When unstrained Si3N4 (P63/m) is measured, the volume is 10.40 Å³/atom (295 K, diffraction). GFN1-xTB (tight binding) gives β-Si3N4 (-1.6% (0001) biaxial strain) an atomic volume of 11 Å3/atom. rev-vdW-DF2 predicts that trigonal HfMoS2Te2 [P3m1] (-0.8% (0001) biaxial strain) has an atomic volume of 23 Å3/atom.